DFT results

compound & symmetry & case & functional & remark & result & lab value \\
\hline
Pd5InAs & P4/mmm & +1% biaxial strain in the (001) plane & MACE-MPA-0 (machine-learned potential) & - & cell volume per atom 17 Å³ per atom & - \\
NiCo2Ir & Pmmm, #47 & - & PBE & not the ground state & longest Ni–neighbour distance in the first coordination sphere 2.584 Å & - \\
Zn2SnCdO4 & Imm2, #44 & - & PBE+D3(BJ) & - & a-axis lattice constant 5.659 Å; b 5.708 Å; c 7.805 Å; theoretical density 5.611 g/cm^3; mean nearest-neighbour distance 2.070 Å; distance from oxygen to the closest atom in its first coordination shell 2.009 Å & - \\
ZrTiN2Cl2 & Pmm2 & - & PBE+D3(BJ) & without LO-TO splitting & top zone-centre optical mode 681 cm-1 & - \\
MgOsYSc & F-43m, #216 & - & PBEsol & - & theoretical density 7.352 g/cm^3; mean nearest-neighbour distance 2.946 Å; a-axis lattice constant 6.802 Å; average distance from the Sc site to its 8 nearest neighbors 2.946 Å & - \\
Cu2NiRu & Cm, #8 & - & PET-OMat-S (machine-learned potential) & - & shear modulus (VRH average) 58.70 GPa; Young's modulus (Voigt–Reuss–Hill average) 159.2 GPa; polycrystalline Poisson's ratio ν (Hill average) 0.356; polycrystalline longitudinal sound velocity 5.182 km s⁻¹; polycrystalline shear wave velocity 2.451 km s⁻¹; Debye temperature ΘD from the average sound velocity 356.8 K & - \\
P2O3 & Fd-3m & - & LDA & - & incompressibility 11 GPa & - \\
PbSnSi2O8 & Pmmm, #47 & - & r2SCAN+rVV10 & - & hole effective mass (harmonic mean over directions) 1.487 m_e & - \\
YAlIn2N4 & Pmm2 & - & LDA & doubtful: it includes the strain energy of another functional's geometry & ΔEf -0.8 eV/atom & - \\
InCuAgNi & Pmmm, #47 & at the lattice parameters of PtAgCuIn & vdW-DF-cx & - & density of states N(E) averaged over approximately EF ± 0.2 eV 0.536 states/eV per atom; mean carrier speed at the Fermi energy 5.541 10⁵ m/s; largest local spin magnetic moment μ_spin 0.000 μ_B & - \\
SnSiO4 & P21, #4 & - & PBE & - & cell volume per atom 17 Å³ per atom & - \\
ScAlN2 & P3m1 & +1.5% biaxial strain in the (0001) plane & HSE06 & - & theoretical Eg^dir 4.301 eV & - \\
FeNi & R-3m, #166 & [0001] axis strained uniaxially by -1% & PBE & - & density of states N(E) averaged over approximately EF ± 0.2 eV 0.844 states/eV per atom; mean carrier speed at the Fermi energy 3.700 10⁵ m/s; spin polarization near the Fermi level -60.04 %; largest local spin magnetic moment μ_spin 2.558 μ_B & unstrained Fe0.5Ni0.5 (alloy, Fm-3m): ordered moment 2.54 μB (single crystal, for Fe, 300 K, disordered, neutron scattering) \\
Co4GeSi & P-6m2, #187 & at the lattice parameters of Pd4GeSi & PBE & - & mean nearest-neighbour distance 2.439 Å; mean first-shell distance at the Co site 2.777 Å & - \\
hexagonal boron nitride & - & - & revPBE & doubtful & hole effective mass (harmonic mean over directions) 0.919 m_e & - \\
MnLiAs & P4/nmm, #129 & - & PBE & - & density of states N(E) averaged over approximately EF ± 0.2 eV 0.451 states/eV per atom; spin polarization near the Fermi level 6.80 %; largest local spin magnetic moment μ_spin 1.933 μ_B & MnLiAs (tetragonal, antiferromagnetic, P4/nmm): ordered moment 3.72 μB (for Mn, 1.6 K, neutron powder diffraction) \\
Li2NaO3 & Amm2, #38 & - & MACE-MPA-0 (machine-learned potential) & without LO-TO splitting & top zone-centre optical mode 821 cm-1 & - \\
Ba3NP & Pm-3m, #221 & at the lattice parameters of Sr3NP & PBEsol & doubtful & density of states N(E) averaged over approximately EF ± 0.2 eV 0.308 states/eV per atom & - \\
HfNbSTe3 & P3m1, #156 & at the lattice parameters of NbReSTe3 & rev-vdW-DF2 & - & density of states N(E) averaged over approximately EF ± 0.2 eV 0.969 states/eV per atom & - \\
WMoO2S2 & P-6m2 & at 4 GPa & vdW-DF2 & - & cell volume per atom 15 Å³ per atom & - \\
Ta3B2Si & P-3m1, #164 & [0001] axis strained uniaxially by +0.8% & PBE & - & density of states N(E) averaged over approximately EF ± 0.2 eV 0.395 states/eV per atom & - \\
Mo2Se3Te & P3m1 & P3m1 order with 6% unlike pairs & LDA & - & theoretical band gap 0.5 eV & Mo2Se3Te (alloy, P63/mmc): optical gap 1.42 eV (1 layer, photoluminescence peak) \\
SnGe & F-43m & -1% uniaxial strain along [111] & PBE & - & density of states N(E) averaged over approximately EF ± 0.2 eV 0.057 states/eV per atom; elastic strain energy 0.740 meV atom⁻¹; applied uniaxial stress (σ > 0 for tension) -0.782 GPa & - \\
SnO2 & I4/m & - & SCAN & doubtful: it includes the strain energy of another functional's geometry & ΔEf -1.8 eV/atom & SnO2 (tetragonal, P42/mnm): formation enthalpy -577.63 kJ/mol (298 K) \\